Calculated properties

* hexagonal NpCl$_3$ (neptunium(III) chloride) (P6$_3$/m): r2SCAN+SOC net magnetic moment μ 0.97 μ_B/atom
* β-O (R-3m): rVV10+SOC net magnetic moment μ 1.00 μ_B/atom
* full-Heusler MnCo$_2$Ge: DFT-LDA net magnetic moment μ 1.25 μ_B/atom; vs measured: saturation moment per atom 1.232 μB
* Zr2FeAl3 (R-3m), spins tetrahedral: DFT (PBEsol) net magnetic moment μ 0.00 μ_B/atom
* tetragonal FeRhPt (I4mm), [001]–[100] shear strain: +2.4%: r2SCAN meta-GGA (remark: not the ground state) net magnetic moment μ 1.50 μ_B/atom
* Fe2Pt (C2/m): DFT-LDA net magnetic moment μ 1.69 μ_B/atom
* orthorhombic VClBr$_3$ (Pmn2$_1$), pressurized to 1 GPa: HSE06+D3(BJ) net magnetic moment μ 0.20 μ_B/atom
* Co7Au (Fm-3m), on the lattice of Co7Cu: PBEsol+SOC net magnetic moment μ 1.38 μ_B/atom
* cubic DyAgCu$_4$ (F$\bar{4}$3m): HSE06 hybrid DFT (remark: doubtful: the cells may be in different spin or electronic states, so their differences needn't come from the stated change) net magnetic moment μ 0.80 μ_B/atom; vs measured: saturation moment per atom 1.47 μB (AuBe5 type, polycrystal, 4.2 K, extrapolated to infinite field, Faraday magnetization)
* TiMnTe4 (P-3m1), +3% biaxial strain in the (0001) plane: HSE06 hybrid DFT net magnetic moment μ 0.54 μ_B/atom
* orthorhombic Ca$_3$Ni$_2$O$_5$ (Cmmm): BEEF-vdW net magnetic moment μ 0.03 μ_B/atom
* rhombohedral CuCo$_2$IO$_6$ (R3): r2SCAN meta-GGA net magnetic moment μ 0.40 μ_B/atom